How well do first-principles methods describe B20 CoSi (P213)?

Formation energy
- calculated, rVV10: -0.487 eV/atom
- calculated, LDA: -0.77 eV/atom
- calculated, HSEsol: -0.419 eV/atom
- calculated, SevenNet-0 (machine-learned potential): -0.634 eV/atom
- calculated, PBE0: -0.367 eV/atom
- calculated, r²SCAN: -0.479 eV/atom
- calculated, GGA-PBE: -0.605 eV/atom
- calculated, r2SCAN-L: -0.439 eV/atom
- calculated, HSE06: -0.377 eV/atom
- calculated, r2SCAN0: -0.298 eV/atom
- calculated, GGA-PBEsol: -0.729 eV/atom
- calculated, optB88-vdW: -0.481 eV/atom
- calculated, r2SCAN+D4: -0.527 eV/atom
- calculated, MACE-MPA-0 (machine-learned potential): -0.613 eV/atom
- lab: -95.9 kJ/mol, or -0.497 eV/atom (formation enthalpy, 298 K)

Melting point
- calculated, r²SCAN: 1900 K
- lab: 1733 K
- lab: 1415 °C, or 1688 K
- lab: 1700 K

Lattice constant a
- calculated, r2SCAN0: 4.423 Å
- calculated, GGA-PBE: 4.43 Å
- calculated, r2SCAN+D3: 4.361 Å
- calculated, LDA: 4.35 Å
- calculated, r2SCANh: 4.36 Å
- calculated, r²SCAN: 4.383 Å
- calculated, revTPSS: 4.378 Å
- calculated, LAK: 4.431 Å
- calculated, PBE+D3: 4.381 Å
- calculated, rev-vdW-DF2: 4.419 Å
- calculated, HSE06: 4.444 Å
- calculated, PBE0: 4.441 Å
- calculated, GGA-PBEsol: 4.386 Å
- calculated, optB88-vdW: 4.441 Å
- lab: 4.45 Å (cP8)
- lab: 4.447 Å (FeSi type (B20), X-ray diffraction)
- lab: 4.438 Å (B20 (FeSi type))
- lab: 4.433 Å (single crystal, X-ray diffraction)